crystal	symmetry	system	observed	method	remark	result
CoPd2	Cmcm	-	-	EAM (force field)	-	volume per atom 13.7 A^3/atom
Hf3InN2	P63/mmc	at 16 GPa	-	DFT-PBEsol	-	density of states N(E) averaged over approximately EF ± 0.4 eV 0.411 states/eV per atom
C8H12	C2/c	at 6 GPa	-	DFT (LDA)	-	computed direct band gap 5.794 eV
nickel(II) oxalate (NiC₂O₄)	P2₁/c	-	-	r²SCANh	doubtful: the result may have an error that comes from the set-up or the analysis	median of the optical transition energies 11.24 eV
Zr3O	R-3c	+1% biaxial strain in the (11-20) plane	-	DFT-r2SCAN	-	density of states N(E) averaged over approximately EF ± 0.2 eV 0.382 states/eV per atom; strain-induced change in total energy 2.355 meV atom⁻¹; average in-plane stress (tensile positive) 2.068 GPa
orthorhombic tridymite (silicon dioxide)	C222₁	uniaxial ε_[100] = +2%, ε⊥ = 0	unstrained SiO2 (amorphous): band gap = 8.8 eV (photoconductivity threshold taken as the gap)	DFT-HSE06	-	computed bandgap 7.35 eV
Sc₂TiZnN	P4/mmm	-4.5% [001] uniaxial strain	-	MS-B86bl	-	computed bandgap 0.00 eV
CoC₄N₂H₄Br₂	Cmmm	-	-	rVV10	-	E_f -0.22 eV per atom
SrAsH	R3m	-	-	PBEsol+D3	-	hole effective mass (harmonic mean over directions) 0.231 m0
AgCd2GaS4	Pmn21	-2.4% uniaxial strain along [001]	unstrained AgCd2GaS4 (Pmn21): volume = 23.30 Å³/atom (293 K, diffraction)	DFT-PBEsol	-	volume per atom 22.7 A^3/atom
Cs₄Sr₂Cl₄IBr₃	Amm2	-	-	DFT-HSE06	doubtful	reflectance (589 nm) 6.169 %; n(589 nm) 1.661; optical extinction coefficient at a wavelength of 589 nm 0.000; optical extinction coefficient at a wavelength of 193 nm 0.246
HfTiP	P-62m	-	-	TASK	-	density of states N(E) averaged over approximately EF ± 0.2 eV 0.788 states/eV per atom